Calculated properties

Ga2AlN2P in P63mc
functional: rSCAN
density of states within about 0.4 eV of the Fermi level: 0.052 states/eV per atom

CoPtAgAl3 in I4/mmm
functional: PBEsol
density of states within about 0.4 eV of the Fermi level: 0.401 states/eV per atom
spin polarisation near the Fermi level: -11.68 %
shear modulus (Hill average): 46.10 GPa
Young's modulus (Hill average): 125.3 GPa
elastic constant C11: 234.2 GPa
elastic constant C12: 78.28 GPa

Lu$_{6}$TaO$_{12}$ in No. 148, -1% biaxial strain in the (0001) plane
functional: optPBE-vdW
density of states within about 0.4 eV of the Fermi level: 0.473 states/eV per atom

orthorhombic MnCoSi, +3% biaxial strain in the (001) plane, other dimensions held
functional: AM05
density of states within about 0.4 eV of the Fermi level: 0.663 states/eV per atom
spin polarisation near the Fermi level: -27.77 %
largest spin moment on one atom: 2.949 μB
expt.: unstrained MnCoSi (Pnma): ordered moment = 2.2 μB (for Mn, roughly, in the non-collinear state)